First-principles data

According to r²SCAN, an iron atom occupying a germanium lattice site (Fe$_{\mathrm{Ge}}$) in full-Heusler MnCo$_2$Ge (1 in every 8 substituted) has a lattice parameter a of 5.686 Å, an average distance from the dopant site to its 8 nearest neighbors of 2.440 Å and a volume change per atom of 0.015 %.
At the r²SCAN level, a gallium atom occupying a platinum lattice site (Ga$_{\mathrm{Pt}}$) (next to 4 Au and 8 Pt) in tetragonal CrPt$_6$Au [P4/mmm, no. 123] (1 in every 24 substituted) shows a lattice parameter a of 3.928 Å, a length of lattice vector c of 7.908 Å, an average distance from the dopant site to its 12 nearest neighbors of 2.808 Å and a volume change per atom of -0.139 %.
At the r²SCAN level, a cobalt atom occupying a nickel lattice site (Co$_{\mathrm{Ni}}$) in cubic NiSeS [P2$_1$3, no. 198] (1 in every 8 substituted) shows a lattice parameter a of 5.748 Å, an average distance from the dopant site to its 6 nearest neighbors of 2.360 Å and a volume change per atom of -0.825 %.
At the r²SCAN level, a gallium atom occupying a tin lattice site (Ga$_{\mathrm{Sn}}$) in monoclinic Be$_2$Sn$_2$P$_3$As [C2, no. 5] (1 in every 8 substituted) shows a lattice parameter a of 12.20 Å, a cell length b of 5.431 Å, a length of lattice vector c of 5.418 Å, an average distance from the dopant site to its 4 nearest neighbors of 2.405 Å and a volume change per atom of -1.658 %.
At the HSE level, orthorhombic Li$_3$ClI$_2$ [Imm2, no. 44] shows a lattice parameter a of 4.325 Å, a cell length b of 13.03 Å and a length of lattice vector c of 6.023 Å.
At the r²SCAN level, monoclinic Ba$_4$AgP [P2/m, no. 10] shows a lattice parameter a of 7.902 Å, a cell length b of 4.690 Å, a length of lattice vector c of 8.278 Å, a theoretical density of 3.725 g/cm³, an average nearest-neighbour interatomic distance of 3.197 Å and an average nearest-neighbor distance around P (CN = 6) of 3.187 Å.
At the r²SCAN level, a magnesium atom occupying a tungsten lattice site (Mg$_{\mathrm{W}}$) in hexagonal WC (doped with 2.78% magnesium) shows a lattice parameter a of 2.918 Å, a length of lattice vector c of 2.832 Å, an average distance from the dopant site to its 6 nearest neighbors of 2.292 Å and a volume change per atom of 0.236 %.
At the r2SCAN+D3(BJ) level, a zirconium atom occupying an yttrium lattice site (Zr$_{\mathrm{Y}}$) (9-fold site) in monoclinic Y$_2$I$_3$ [C2/m, no. 12] (1 in every 12 substituted) shows a lattice parameter a of 18.71 Å, a cell length b of 4.044 Å, a length of lattice vector c of 10.91 Å, an average distance from the dopant site to its 9 nearest neighbors of 3.320 Å and a volume change per atom of -0.818 %.
According to r²SCAN, a tantalum atom occupying a zirconium lattice site (Ta$_{\mathrm{Zr}}$) (14-fold site) in hexagonal Zr$_9$Mo$_4$O$_3$ [P6$_3$/mmc, no. 194] (1 in every 18 substituted) has a lattice parameter a of 8.620 Å, a length of lattice vector c of 8.473 Å, an average distance from the dopant site to its 2 nearest neighbors of 2.171 Å and a volume change per atom of -0.863 %.
According to r²SCAN, monoclinic MgPb$_2$SnSe$_4$ [C2/m, no. 12] has a lattice parameter a of 14.08 Å, a cell length b of 4.211 Å, a length of lattice vector c of 7.344 Å, a theoretical density of 6.770 g/cm³, an average nearest-neighbour interatomic distance of 2.877 Å and a β (conventional cell) of 100.3 °.
At the r²SCAN level, an indium atom occupying a silicon lattice site (In$_{\mathrm{Si}}$) in hexagonal Nb$_5$Si$_3$ [P6$_3$/mcm, no. 193] (1 in every 12 substituted) shows a lattice parameter a of 7.586 Å, a length of lattice vector c of 5.274 Å, an average distance from the dopant site to its 11 nearest neighbors of 2.893 Å and a volume change per atom of 1.760 %.
At the r²SCAN level, a nickel atom occupying a silver lattice site (Ni$_{\mathrm{Ag}}$) in tetragonal Pt$_6$AgIn [P4/mmm, no. 123] (1 in every 4 substituted) shows a lattice parameter a of 3.981 Å, a length of lattice vector c of 7.938 Å, an average distance from the dopant site to its 12 nearest neighbors of 2.754 Å and a volume change per atom of -1.127 %.
According to r²SCAN, a molybdenum atom occupying a titanium lattice site (Mo$_{\mathrm{Ti}}$) (site 1 of 3) in tetragonal HfTi$_3$C$_2$N$_2$ [P4mm, no. 99] (1 in every 12 substituted) has a lattice parameter a of 3.105 Å, a length of lattice vector c of 8.691 Å, an average distance from the dopant site to its 6 nearest neighbors of 2.236 Å and a volume change per atom of 0.131 %.
At the HSE06+D3 level, rhombohedral SiBiTe$_3$ [R-3, no. 148] shows a lattice parameter a of 7.280 Å, a length of lattice vector c of 22.02 Å, a theoretical density of 6.109 g/cm³, an average nearest-neighbour interatomic distance of 2.599 Å and an average interlayer spacing of 7.342 Å. Experimentally, it has a = 7.27, c = 21.343 Å (powder X-ray diffraction).
According to r²SCAN, a manganese atom occupying a tungsten lattice site (Mn$_{\mathrm{W}}$) in tetragonal WMo$_5$Al$_2$ [P-4m2, no. 115] (1 in every 4 substituted) has a lattice parameter a of 4.930 Å, a length of lattice vector c of 4.940 Å, an average distance from the dopant site to its 14 nearest neighbors of 2.847 Å and a volume change per atom of -1.033 %.
According to r²SCAN, a zinc atom occupying a cobalt lattice site (Zn$_{\mathrm{Co}}$) (site 4 of 5) in hexagonal RhCo$_4$ [P-6m2, no. 187] (doped with 4.17% zinc) has a lattice parameter a of 2.565 Å, a length of lattice vector c of 20.35 Å, an average distance from the dopant site to its 12 nearest neighbors of 2.542 Å and a volume change per atom of 0.725 %.